[an estimate of Ce³⁺'s light (r²SCAN+U ΔSCF and a learned potential's force constants)] SrAlSiN3 in #9: estimated Ce³⁺ Stokes shift = 0.52 eV, estimated FWHM of each of the two Ce³⁺ emission bands at 300 K = 285 meV
[r2SCAN meta-GGA] intermetallic NaCu4Zn5Sn2(212) surface in #127: surface energy γ = 0.81 J/m²
[HSE06 hybrid DFT] Ca7SnGe12O32 in #8: computed E_gap = 3.16 eV
[HSEsol] double perovskite Ca3WO6: computed Eg^dir = 4.96 eV, calculated density = 5.30 g/cm³, energy above the convex hull of competing phases = 14 meV atom⁻¹
[r2SCAN meta-GGA] ZnScGaTiO6 in #11: calculated density = 4.69 g/cm³, crystal binding energy relative to isolated atoms = 5.76 eV/atom
[HSE06 hybrid DFT] Ca2Gd4Al7Si3O23N in #5: computed E_gap = 4.41 eV
[r2SCAN meta-GGA] intermetallic Cu4Be in #12: calculated density = 8.15 g/cm³, energy above the convex hull of competing phases = 20 meV atom⁻¹, DOS(EF) = 0.26 per eV per atom
[HSE06 hybrid DFT] mercury titanium oxide (HgTiO3) in #14: computed E_gap = 3.55 eV
[r2SCAN meta-GGA] sodium strontium manganese oxide (NaSr5Mn6O18) in #193: calculated density = 5.19 g/cm³, energy above the convex hull of competing phases = 38 meV atom⁻¹, crystal binding energy relative to isolated atoms = 5.15 eV/atom, DOS(EF) = 0.43 per eV per atom
[r²SCAN+rVV10] ordered Mg0.8Zn0.2Se(11-23) surface in #160: surface energy γ = 0.73 J/m²
[r²SCAN+rVV10] rock-salt RbBr: shear modulus = 7 GPa, Young's modulus E = 19 GPa; vs measured: shear modulus 6.5 GPa (298 K, Hill average of single-crystal elastic constants, ultrasonic), Young's modulus 16.71 GPa (NaCl structure, polycrystal, 298 K, Voigt-Reuss-Hill average of single-crystal constants, from single-crystal elastic constants)
[r²SCAN+U, scaled to measurement] ordered MgTe0.25Se0.75 in #160: Mn²⁺ luminescence energy from r2SCAN+U = 2.39 eV
[r²SCAN+rVV10] intermetallic CsLi3Ba3Pt3 in #63: E_form = -0.52 eV/atom
[r²SCAN+rVV10] LiBaMgAlSiN4 in P42, (101) surface (remark: may be polar): surface energy γ = 1.54 J/m²
[r2SCAN meta-GGA] manganese silicide (MnSi) in #62: average volume per atom = 13.1 Å^3/atom; vs measured: MnSi (P213): volume 11.82 Å³/atom (diffraction)
[r2SCAN meta-GGA] strontium lanthanum copper nitride (SrLa3Cu2N4) in #38: E_form = -1.06 eV/atom